At the PBEsol level, ZrRhAs in Pnma shows a shear modulus (Hill average) of 94.57 GPa, a Young's modulus (Hill average) of 244.3 GPa and a Poisson's ratio (Hill average) of 0.292.
At the PBEsol level, a (10-10)-oriented surface of Zr-Ir-Au-Al compound Zr3Ir2AuAl3 in P-62m (film 12.6 angstroms in thickness) shows a work function of 4.0 eV.
According to r²SCAN, a neutral Mg vacancy in FrLiMgTe2 in I-4m2 (25-atom cell) has a mean outward shift of the defect site's first shell of neighbours of -0.066 Å and a largest shift of a host atom of 0.091 Å.
At the LDA level, manganese cobalt selenide (MnCo3Se4) in P-43m shows a density of states within about 0.4 eV of the Fermi level of 0.877 states/eV per atom, a spin polarisation near the Fermi level of -1.58 % and a largest spin moment on one atom of 1.764 μB.
At the r2SCAN+rVV10 level, W substituting for Ge (W_Ge) in titanium cobalt germanide (Ti4Co7Ge6) in Im-3m (1-in-12 replacement) shows a substitution energy of 1.6 eV.
At the PBEsol level, the Mg-La-Pt-Al compound MgLaPt2Al2 in P-3m1 shows a density of states within about 0.2 eV of the Fermi level of 0.602 states/eV per atom.
At the rVV10 level, Y substituting for Ti (Y_Ti) in titanium sulfide (TiS3) in P2_1/m (1-in-8 replacement) shows a substitution energy of -0.5 eV.
At the HISS+SOC level, the (11-20) surface of ScInSe2 in R3m (9.6 Å film) (remark: doubtful: it includes the strain energy of another functional's geometry) shows a surface energy of 0.5 J/m².
At the PBEsol level, Cd substituting for Sc (Cd_Sc) in lithium scandium manganese sulfide (Li2ScMnS4) in P2/m (1-in-4 replacement) shows a substitution energy of 4.3 eV.
At the r2SCAN+rVV10 level, TiSnS2Se2 in P-3m1 shows a theoretical gap between filled and empty levels of 0.170 eV.
According to PBEsol, a neutral Ir antisite on the Ti site (Ir_Ti) in Ti-Ta-Ir compound TiTaIr2 in P4/mmm (periodic cell with 32 atoms) has a density of states within about 0.4 eV of the Fermi level of 0.574 states/eV per atom.
At the M08-SO level, GaAl3N4 in Cc shows a theoretical widest gap near the Fermi level of 7.019 eV and a theoretical gap between filled and empty levels of 7.019 eV. In the lab, Al0.75Ga0.25N (alloy, wurtzite, P63mc) shows a band gap of 5.25 eV (film, 300 K, deep-UV photoluminescence).